Simulation summary

HSE06@PBE run on InGa2Al2As5 [Cm] finished: theoretical E_g = 1.2 eV
WC run on wurtzite indium(III) arsenide, (10-10) facet, film thickness 11.2 Å finished: theoretical E_g = 0.7 eV; vs experimental value: InAs (wurtzite, P63mc): band gap 0.44 eV (nanostructure, 300 K, polarized photocurrent spectroscopy)
HSE06 run on HgZnTe2 [R3m], (11-20) facet, film thickness 4.4 Å finished: theoretical E_g = 2.5 eV
HSE06 run on Al2NP [R3m], (11-20) facet, film thickness 3.5 Å finished: theoretical E_g = 3.6 eV
RPBE run on BaPb2As2O8 [P1] finished: theoretical E_g = 3.3 eV
HSE06@PBE run on gallium(III) arsenide, (10-10) slab, with a thickness of about 10 Å finished: theoretical E_g = 1.6 eV
vdW-DF-cx run on RhCo [P-6m2], (11-20) surface, 3.9 Å film finished: theoretical E_g = 0.0 eV
optB88-vdW run on wurtzite silicon carbide finished: theoretical E_g = 2.5 eV; vs experimental value: band gap 3.33 eV (optical)
LDA run on CdMnTe2 [P-3m1], (11-20) surface, 4.1 Å film finished: theoretical E_g = 0.2 eV; vs experimental value: bulk CdMnTe2 (alloy, F-43m): band gap 2.2 eV (293 K, optical absorption edge)
PBE run on CsCl-type cesium iodide finished: theoretical E_g = 3.7 eV; vs experimental value: band gap 6.3 eV (B2 (CsCl-type))
r²SCAN run on BAlN2 [Pmn2_1] finished: theoretical E_g = 4.7 eV
HSE06@PBE run on Cs3BiSbBr9 [P3m1] finished: theoretical E_g = 2.8 eV
r²SCAN run on Ta2ZrN3 [P-62m] finished: theoretical E_g = 0.0 eV
r²SCAN run on HfNb3N4 [Imm2] finished: theoretical E_g = 0.0 eV
r²SCAN run on Sn2Sb2Te5 [Cm], (010) facet, film thickness 12.4 Å finished: theoretical E_g = 0.5 eV
HSE06@PBE run on Al6SbP2As3 [P31m], (10-10) surface, 18.1 Å film finished: theoretical E_g = 2.1 eV
HSE06 run on molybdenum(IV) sulfide, two-dimensional crystal finished: theoretical E_g = 2.2 eV
HSE06@PBE run on K2ClBr [R-3m] finished: theoretical E_g = 5.8 eV
optB88-vdW run on Sb2Se2Te [R3m] finished: theoretical E_g = 0.3 eV
HSE06@PBE run on stannous oxide [Pmn2_1], two-dimensional crystal, 3-layer stack finished: theoretical E_g = 2.5 eV; vs experimental value: SnO (P4/nmm): optical gap 4.2 eV (nanostructure, 1 layer, electron energy-loss onset)
PBE run on RuNi2Si6 [I4/mmm] finished: theoretical E_g = 0.0 eV
HSE06 run on SnGe4SeTe4 [R3m], (11-20) facet, film thickness 8.4 Å finished: theoretical E_g = 1.0 eV
HSE06 run on titania [P4_2/nmc] finished: theoretical E_g = 4.1 eV; vs experimental value: TiO2 (anatase, I41/amd): band gap 3.23 eV
optB88-vdW run on LiGaSe2 [R3m] finished: theoretical E_g = 0.0 eV; vs experimental value: LiGaSe2 (Pna21): band gap 3.34 eV (single crystal, 298 K)
HSE06@PBE run on BeCdSn2P4 [I-4] finished: theoretical E_g = 1.5 eV
HSE06@PBE run on cesium hexabromoplatinate, (110) slab, film thickness ~8 Å, plane indexed on the ordered lattice, I replacing the outermost Br atoms finished: theoretical E_g = 1.8 eV
PBE run on Mg5Au [R32] finished: theoretical E_g = 0.0 eV
PW91 run on TiTa3O8 [P2/m] finished: theoretical E_g = 0.0 eV
PBEsol run on CoPtNiAl3 [C2/m] finished: theoretical E_g = 0.0 eV
PBEsol+D3(BJ) run on beta-silicon nitride finished: theoretical E_g = 4.2 eV; vs experimental value: Si3N4 (amorphous): band gap 5.0 eV (298 K)
PBE+D2 run on ZrGa3 [I4/mmm], (100) surface, 7.8 Å film finished: theoretical E_g = 0.0 eV
HSE06@PBE run on cinnabar mercuric telluride, (10-10) facet, film thickness 14.9 Å finished: theoretical E_g = 1.4 eV; vs experimental value: bulk HgTe (zincblende, F-43m): band gap 0.0 eV (298 K, zero-gap, direct)